{"formula": "C18H16Se2", "sg": "P21/c", "xc": "rVV10", "V/N [Å3/atom]": 10}
{"formula": "NaO8P3", "sg": "C2/m", "xc": "SCAN+rVV10", "strong-absorption onset (α = 10 μm⁻¹) [eV]": 7.215, "reflectance (589 nm) [%]": 6.197, "n at 589 nm": 1.663, "extinction coefficient at 589 nm": 0.000, "n at 193 nm": 1.880, "extinction coefficient at 193 nm": 0.049}
{"formula": "iron monoboride", "sg": "Cmcm", "case": "ε_[010] = +1%, uniaxial", "xc": "CHGNet 0.3.0 (machine-learned potential)", "strain energy per atom [meV atom⁻¹]": 0.327, "uniaxial stress (tension positive) [GPa]": 1.210}
{"formula": "Cs3TiF6", "sg": "I4/mmm", "xc": "DFT (LDA)", "net magnetic moment μ [μB/atom]": 0.1}
{"formula": "NdScSb", "sg": "I4/mmm", "xc": "PBEsol+SOC", "near-Fermi-level density of states (DOS, window half-width ≈ 0.2 eV) [states/eV per atom]": 2.340, "maximum site-projected spin moment [μB]": 3.304, "largest absolute orbital contribution to an atom's magnetic moment [μB]": 2.356}
{"formula": "Ga3Ge2RuY3", "sg": "P-62m", "xc": "PET-MAD-S 1.6 (machine-learned potential)", "bulk modulus [GPa]": 82}
{"formula": "Al3NiRh", "sg": "P3m1", "xc": "DFT-PBEsol", "theoretical band gap E_g [eV]": 0.0}
{"formula": "rock salt yttrium monoselenide", "sg": "Fm-3m", "xc": "rSCAN", "near-Fermi-level density of states (DOS, window half-width ≈ 0.2 eV) [states/eV per atom]": 0.491, "Fermi velocity averaged over the Fermi surface [10⁵ m/s]": 8.572}
{"formula": "Bi4CsK2RbSr4", "sg": "I4mm", "xc": "DD-PBE0", "strong-absorption onset (α = 10 μm⁻¹) [eV]": 2.159, "reflectance (589 nm) [%]": 28.30, "n at 589 nm": 3.213, "extinction coefficient at 589 nm": 0.418, "n at 193 nm": 1.083, "extinction coefficient at 193 nm": 1.078}
{"formula": "CoNi4", "sg": "R-3m", "case": "ε_[0001] = +1.2%, uniaxial", "xc": "EAM (force field)", "strain energy per atom [meV atom⁻¹]": 1.573, "uniaxial stress (tension positive) [GPa]": 3.792}
{"formula": "AuIr2LiO6", "sg": "R3", "xc": "LAK", "near-Fermi-level density of states (DOS, window half-width ≈ 0.2 eV) [states/eV per atom]": 0.620}
{"formula": "TiFePd2", "sg": "I4/mmm", "xc": "r²SCAN-L", "V/N [Å3/atom]": 14}
{"formula": "lithium antimonate", "sg": "R-3c", "xc": "SevenNet-l3i5 (machine-learned potential)", "c44 [GPa]": 101.2, "Poisson's ratio (Voigt–Reuss–Hill average)": 0.244, "longitudinal sound velocity v_l (polycrystalline) [km/s]": 7.018, "speed of sound (shear waves, polycrystal) [km/s]": 4.086, "Debye temperature from elastic wave velocities [K]": 610.5}
{"formula": "AlAuCuInTe4", "sg": "I-4", "xc": "r²SCAN+rVV10+SOC", "V/N [Å3/atom]": 30}
{"formula": "CaHfN2", "sg": "P4/nmm", "xc": "HLE17", "remark": "doubtful", "average electron effective mass [m₀]": 0.42}
{"formula": "Ge2IrLaMg", "sg": "I-4m2", "case": "ε_[001] = +3.6%, uniaxial", "xc": "DFT-r2SCAN", "average strain perpendicular to the loading direction [%]": -1.019}
{"formula": "Nb4Co5Ni3", "sg": "Pm", "xc": "DFT-r2SCAN", "near-Fermi-level density of states (DOS, window half-width ≈ 0.4 eV) [states/eV per atom]": 1.342}
{"formula": "LaYNi2Ge4", "sg": "Amm2", "case": "+1.5% biaxial strain in the (001) plane, other dimensions held", "xc": "DFT-r2SCAN", "mean distance to the closest neighbouring atom [Å]": 2.562, "shortest La nearest-neighbour distance [Å]": 3.213, "maximum distance from La to its first-shell neighbors [Å]": 3.527}
{"formula": "GeMnSc", "sg": "I4/mmm", "xc": "SevenNet-l3i5 (machine-learned potential)", "G_VRH [GPa]": 47.44, "modulus of elasticity (Hill average) [GPa]": 124.7, "ΔE relative to P-62m [meV atom⁻¹]": 19.05, "Poisson's ratio (Voigt–Reuss–Hill average)": 0.315, "longitudinal sound velocity v_l (polycrystalline) [km/s]": 5.601, "speed of sound (shear waves, polycrystal) [km/s]": 2.913}
{"formula": "selenium monosulfide", "sg": "P1", "xc": "HSE06+D3", "remark": "doubtful", "harmonic mean of the directional hole effective masses [m₀]": 0.778}
{"formula": "InK2", "sg": "P6/mmm", "xc": "AM05", "Debye temperature from elastic wave velocities [K]": 123.9}
{"formula": "Ge5Te6", "sg": "R-3m", "case": "+2% biaxial strain in (0001), no Poisson relaxation", "xc": "TASK", "theoretical band gap E_g [eV]": 0.0}
{"formula": "bcc iron", "case": "(110) biaxial strain, ε = +3%", "xc": "DFT (LDA)", "V/N [Å3/atom]": 11, "experimental value": "unstrained Fe (Im-3m): volume = 11.76 Å³/atom (298 K, diffraction)"}
{"formula": "CuCr2S4", "sg": "I41/amd", "case": "-2% biaxial strain in the (001) plane", "xc": "DFT-PBEsol", "V/N [Å3/atom]": 16, "experimental value": "unstrained CuCr2S4 (Fd-3m): volume = 16.88 Å³/atom (diffraction)"}
{"formula": "Ag5V", "sg": "P2/m", "case": "P = 1.5 GPa", "xc": "DFT-r2SCAN", "maximum distance from V to its first-shell neighbors [Å]": 2.894, "ΔV/V_0 [%]": -1.391}
{"formula": "CoPt2Y2", "sg": "Immm", "case": "P = 15 GPa", "xc": "DFT-PBEsol", "near-Fermi-level density of states (DOS, window half-width ≈ 0.2 eV) [states/eV per atom]": 0.809}
{"formula": "Sc2SeTe", "sg": "R3m", "case": "R3m chemical order, 55% hetero-pairs", "xc": "DFT-r2SCAN", "formation energy from the elements [eV per atom]": -1.5}
{"formula": "Cu6PbS8W", "sg": "F-43m", "case": "lattice fixed to that of Cu6PbWSe8", "xc": "DFT-r2SCAN", "mean distance to the closest neighbouring atom [Å]": 2.353, "mean S-site bond distance (CN = 4) [Å]": 2.415}
{"formula": "Mg3S4Se2Zn3", "sg": "P3m1", "case": "under uniaxial strain of +2% in the [1-100] direction, other dimensions fixed", "xc": "DFT-HSE06", "mean distance to the closest neighbouring atom [Å]": 2.417, "shortest S nearest-neighbour distance [Å]": 2.356, "maximum distance from S to its first-shell neighbors [Å]": 2.470}
{"formula": "Bi4Sc5Se", "sg": "Immm", "xc": "DFT-PBEsol", "V/N [Å3/atom]": 25}
{"formula": "C16H8N2", "sg": "P-1", "case": "at 2 GPa", "xc": "rVV10", "minimum optical phonon frequency ω_min at the Γ point (imaginary modes negative) [1/cm]": 74.31}
{"formula": "Al4PtRu2", "sg": "R-3m", "xc": "DFT-r2SCAN", "c33 [GPa]": 261.2, "c44 [GPa]": 55.36, "Poisson's ratio (Voigt–Reuss–Hill average)": 0.322, "longitudinal sound velocity v_l (polycrystalline) [km/s]": 5.794, "speed of sound (shear waves, polycrystal) [km/s]": 2.969, "Debye temperature from elastic wave velocities [K]": 403.2}